First-principles data

- VCr2AlO6 [R3]: PET-OMat-S (machine-learned potential) (remark: not the ground state) volume per atom 10.0 Å^3/atom
- calcite calcium carbonate: LDA volume per atom 11.6 Å^3/atom [experiment: volume = 12.25 Å³/atom (297 K, diffraction)]
- ordered Zr0.5Ti0.5O2 [Pmc21]: GGA-PBE volume per atom 19.0 Å^3/atom
- cubic K2SiF6 [Fm-3m]: PET-OMAD-S (machine-learned potential) volume per atom 14.7 Å^3/atom [experiment: volume = 14.95 Å³/atom (298 K, diffraction)]
- In2AlScO6 [R3]: GGA-PBEsol volume per atom 11.2 Å^3/atom
- Ru3IrSe8 [R-3]: LDA volume per atom 17.5 Å^3/atom
- Pd4S (tetrapalladium sulfide) [P-421c]: SevenNet-l3i5 (machine-learned potential) volume per atom 15.3 Å^3/atom
- ordered Sn0.5Si0.5O2 [Pmn21]: MACE-MPA-0 (machine-learned potential) volume per atom 10.2 Å^3/atom
- W2Mo2Se6TeS [P3m1]: PET-OMAD-S+D3(BJ) (machine-learned potential) volume per atom 18.9 Å^3/atom
- YCI [C2/m]: r2SCAN+rVV10 volume per atom 24.6 Å^3/atom [experiment: volume = 24.03 Å³/atom (diffraction)]
- antifluorite K2Se [Fm-3m]: SevenNet-l3i5+D3(BJ) (machine-learned potential) volume per atom 36.6 Å^3/atom [experiment: volume = 37.69 Å³/atom (diffraction)]
- InAlSc4N6 [Cmmm]: LDA volume per atom 10.8 Å^3/atom